Simulation summary

ZrReS2Se2 (P-6m2, #187), fixed WReS2Se2 cell
functional: GGA-PBEsol
density of electronic states g(E) within roughly 0.2 eV on either side of the Fermi level: 0.818 states/eV per atom

CsCl-type lithium auride (Pm-3m, #221), under +3.6% shear between [001] and [110]
functional: GGA-PBEsol
density of electronic states g(E) within roughly 0.2 eV on either side of the Fermi level: 0.240 states/eV per atom
average Fermi velocity: 11.19 10⁵ m/s
ΔE vs. the undeformed cell: 2.973 meV/atom
shear component of the stress tensor: 1.806 GPa

Al3NiN (Pm-3m, #221)
functional: RPBE
density of electronic states g(E) within roughly 0.2 eV on either side of the Fermi level: 0.271 states/eV per atom

Co3B (P-3m1)
functional: GGA-PBEsol
density of electronic states g(E) within roughly 0.2 eV on either side of the Fermi level: 0.951 states/eV per atom
average Fermi velocity: 2.932 10⁵ m/s
near-EF spin polarization: -49.85 %
largest single-site spin moment (m_max): 1.706 μ_B
experimental value: Co3B (Pnma): ordered moment 1.116 μB (for Co, saturation magnetization)